Calculated properties

Task: estimate the r²SCAN result for orthorhombic LaRhGeSi (No. 63).
Answer: volume 20 Å³ per atom

Q: What does PBE give for YBeBr (P-3m1)?
A: The volume is 26 Å³ per atom.

Q: What does r²SCAN+rVV10 give for orthorhombic CsSnBr3 (No. 63)?
A: The volume is 36 Å³ per atom.

Experiment gives Zn2GeO4 (R-3) a volume of 13.41 Å³/atom (diffraction).
Q: What does r²SCAN give for cubic spinel Zn2GeO4 (Fd-3m)?
A: The volume is 10 Å³ per atom.

Q: What does r²SCAN give for rhombohedral Li4NBr (No. 166)?
A: The volume is 14 Å³ per atom.

Task: estimate the HSE06 result for trigonal GaSnSbO6 (No. 149).
Answer: volume 11 Å³ per atom

Task: estimate the r²SCAN result for orthorhombic CsLiPbGeO4 (No. 36).
Answer: volume 18 Å³ per atom

Q: What does r²SCAN give for cubic La3AlO (No. 221)?
A: The volume is 26 Å³ per atom.

Q: What does r²SCAN give for CuZn2 (I41/amd) (no spin)?
A: The volume is 13 Å³ per atom.

Q: What does r²SCAN give for Al4Si9P3 (P-4m2)?
A: The volume is 21 Å³ per atom.

Q: What does r²SCAN+rVV10 give for cubic CsAt (No. 225)?
A: The volume is 60 Å³ per atom.

Task: estimate the HSE06 result for cubic Ba2ZrTiO6 (No. 225).
Answer: volume 14 Å³ per atom

Q: What does r²SCAN+rVV10 give for rhombohedral LiTaN2 (No. 166)?
A: The volume is 10 Å³ per atom.

Experiment gives PbClF (P4/nmm) a volume of 20.32 Å³/atom (diffraction).
Q: What does r²SCAN give for hexagonal PbClF (No. 187)?
A: The volume is 22 Å³ per atom.

Q: What does r²SCAN give for orthorhombic CAs2O5 (No. 19)?
A: The volume is 17 Å³ per atom.

Q: What does r²SCAN give for monoclinic Na2LiBiO4 (No. 13)?
A: The volume is 12 Å³ per atom.

Task: estimate the r²SCAN result for orthorhombic DyReSi2 (No. 63).
Answer: volume 18 Å³ per atom

Q: What does r²SCAN give for cubic HfH3 (No. 223)?
A: The volume is 7 Å³ per atom.

Task: estimate the r²SCAN result for orthorhombic SrZnGeSe4 (No. 23).
Answer: volume 27 Å³ per atom

Task: estimate the r²SCAN result for tetragonal ThPd2 (No. 139).
Answer: volume 21 Å³ per atom

Task: estimate the r²SCAN result for trigonal V2Ru (No. 164).
Answer: volume 13 Å³ per atom

Q: What does HSE06 give for Zn2Ge2SbP3 (C2)?
A: The volume is 22 Å³ per atom.

Q: What does r²SCAN+rVV10 give for BaCuH (R-3m)?
A: The volume is 22 Å³ per atom.

Task: estimate the r²SCAN+rVV10 result for tetragonal AcAuSb2 (No. 129).
Answer: volume 28 Å³ per atom

Q: What does r²SCAN give for orthorhombic LuInGa2O6 (No. 73)?
A: The volume is 12 Å³ per atom.

Measurements on LiNH2 (I-4) find a volume of 8.15 Å³/atom (diffraction).
Task: estimate the r²SCAN result for alpha-LiNH2 (No. 82).
Answer: volume 8 Å³ per atom

Task: estimate the r²SCAN result for tetragonal LiCu2AlP2 (No. 115).
Answer: volume 14 Å³ per atom

Task: estimate the PBE result for RbCu2Si (P-6m2).
Answer: volume 24 Å³ per atom

In experiments on PbHfO3 (Pbam), the volume is 14.10 Å³/atom (100 K, diffraction).
Q: What does HSE06 give for tetragonal PbHfO3 (No. 127)?
A: The volume is 14 Å³ per atom.

In the lab, TlAlO2 (R-3m) shows a volume of 14.90 Å³/atom (diffraction).
Q: What does r²SCAN give for rhombohedral TlAlO2 (No. 155)?
A: The volume is 15 Å³ per atom.

As measured, InCl (P213) has a volume of 29.56 Å³/atom (diffraction).
Task: estimate the r²SCAN+rVV10 result for tetragonal InCl (No. 129).
Answer: volume 29 Å³ per atom

Task: estimate the r²SCAN+D4 result for rhombohedral Ag2ZrBr6 (No. 148).
Answer: volume 29 Å³ per atom